Cs2ZnGe3S8 [P21/c] was studied in DFT-r2SCAN (remark: it relaxed far from the starting structure), where its V/N equals 28.8 Å3/atom. In the lab, it shows a volume of 27.55 Å³/atom (293 K, diffraction). olivine-type Mg₂GeSe₄ was studied in vdW-DF3-opt2, where its V/N equals 24.0 Å3/atom. Within r²SCAN+D3, Cu4O3 [I41/amd] is found to have a formation enthalpy of -0.62 eV/atom. ilmenite (FeTiO₃) was studied in HSEsol, where its G (polycrystalline average) equals 70.2 GPa, its polycrystalline Young's modulus E equals 189 GPa, its Poisson's ratio of a randomly oriented polycrystal equals 0.343, its elastic constant C11 equals 340 GPa, its elastic constant C12 equals 184 GPa and its elastic constant C13 equals 130 GPa. kagome-staircase Ni₃V₂O₈ was studied in B3LYP, where its magnetization M equals 0.15 μ_B/atom. Within SCAN, perovskite KCuF3 [I4/mcm] (remark: without LO-TO splitting) is found to have an ω_max(Γ) of 525 1/cm. Within PET-OMAD, harmonic, on a structure that the potential relaxed and DFT didn't, rock-salt NbC [Fm3̄m, #225] (remark: without LO-TO splitting) is found to have an ω_max(Γ) of 519 1/cm. In experiments on it, the zone-centre TO phonon is 17 THz, or 567 cm⁻¹ (zone-centre optical mode, TO and LO not distinguished). Within DFT-PBEsol, EuPd2Si2 [I4/mmm] (remark: the same as without the splitting, since it is a metal in PBEsol) is found to have a highest Γ phonon frequency (with NAC) of 374 1/cm. Within DFT-PBE, B1 LaN is found to have a longitudinal wave velocity vl of 5.60 km/s, a transverse elastic wave velocity of 3.15 km/s and a TD of 393 K. Experimentally, it has a Debye temperature of 300 K (B1, calorimetric, computed per mole of metal atoms, not per mole of all atoms, low-temperature specific heat). Within revPBE, stannite-type Cu₂CoSnS₄ is found to have an a of 5.460 Å and a c-axis lattice parameter of 10.855 Å. Experimentally, it has a = 5.399 Å (tetragonal). Within rVV10, 312 MAX phase Ti₃GeC₂ is found to have a bulk modulus K of 170 GPa. When Ti3GeC2 (P63/mmc) is measured, the bulk modulus is 169 GPa (sound velocities). willemite (Zn₂SiO₄) was studied in optB86b-vdW, where its a equals 14.017 Å and its c-axis lattice parameter equals 9.345 Å. In the lab, it shows a = 13.949, c = 9.288 Å (diffraction). skutterudite PrRu₄P₁₂ was studied in r²SCAN0, where its formation enthalpy equals -0.89 eV/atom. Within DFT (LDA), GdFeO3-type YTiO₃ is found to have a formation enthalpy of -3.60 eV/atom. Within SCAN, monoclinic Li1 O8 V3 [P2₁/m, #11] is found to have a V/N of 11.1 Å3/atom. Experiment gives it a volume of 11.48 Å³/atom (diffraction). Within vdW-DF3-opt2, 1T-VSe2 [P-3m1] is found to have a G (polycrystalline average) of 30.1 GPa, a polycrystalline Young's modulus E of 73.4 GPa, a Poisson's ratio of a randomly oriented polycrystal of 0.219, an elastic constant C11 of 132 GPa, an elastic constant C12 of 22.3 GPa and an elastic constant C13 of 21.2 GPa. cubic SrF₂ was studied in r²SCAN+D4, where its V/N equals 16.1 Å3/atom. When it is measured, the volume is 15.54 Å³/atom (diffraction). cubic Cr1 Si1 [P2₁3, #198] was studied in DFT-PBEsol, where its a equals 4.548 Å. Experiment gives it a = 4.629 Å (cubic B20, X-ray diffraction). Within PBE0, tetragonal La3 Si2 [P4/mbm, #127] is found to have a formation enthalpy of -0.73 eV/atom. B2 TiRu [Pm3̄m, #221] was studied in DFT-PBE, where its a equals 3.081 Å. As measured, it has a = 3.067 Å (B2). Li2BeF4 [R-3] was studied in vdW-DF-cx, where its V/N equals 11.3 Å3/atom. Experimentally, it has a volume of 10.82 Å³/atom (diffraction). Within vdW-DF-cx, L12 Cu₃Au [Pm3̄m, #221] is found to have an a of 3.728 Å. In experiments on Cu3Au (Pm-3m), a = 3.75 Å (L1_2). Within B3LYP, rhombohedral O1 Tl2 [R3̄m, #166] (remark: it relaxed far from the starting structure) is found to have a calculated bandgap energy of 2.23 eV. Within optB88-vdW, triclinic K1 Sb1 Se2 [P1̄, #2] is found to have a V/N of 30.9 Å3/atom. Experiment gives K1 Sb1 Se2 (P-1) a volume of 30.48 Å³/atom (diffraction). Be2C [Fm-3m] was studied in DFT (LDA), where its elastic constant C33 equals 608 GPa, its elastic constant C44 equals 225 GPa and its elastic constant C66 equals 225 GPa. rhombohedral Cd1 Cl2 [R3̄m, #166] was studied in PBE0 (remark: without LO-TO splitting), where its ω_max(Γ) equals 216 1/cm. Ni2In-type MnPtGa was studied in BLYP, where its formation enthalpy equals -0.39 eV/atom. Ti2InC [P63/mmc] was studied in vdW-DF-cx, where its formation enthalpy equals -0.77 eV/atom. Within r²SCANh, EuIG (Eu₃Fe₅O₁₂) is found to have a formation enthalpy of -2.40 eV/atom. Within AM05, monoclinic Te1 Tl2 [C2/c, #15] is found to have a calculated lowest direct bandgap of 0.53 eV. Within HISS, orthorhombic In1 K1 O6 Te2 [Pnma, #62] (structure from r2SCAN relaxation) is found to have a calculated bandgap energy of 4.55 eV. tetragonal Ag2 K1 P1 S4 [I4̄2m, #121] was studied in DFT-HSE06, where its a equals 6.619 Å and its c-axis lattice parameter equals 8.488 Å. In the lab, Ag2 K1 P1 S4 (I-42m) shows a = 6.647, c = 8.169 Å (diffraction).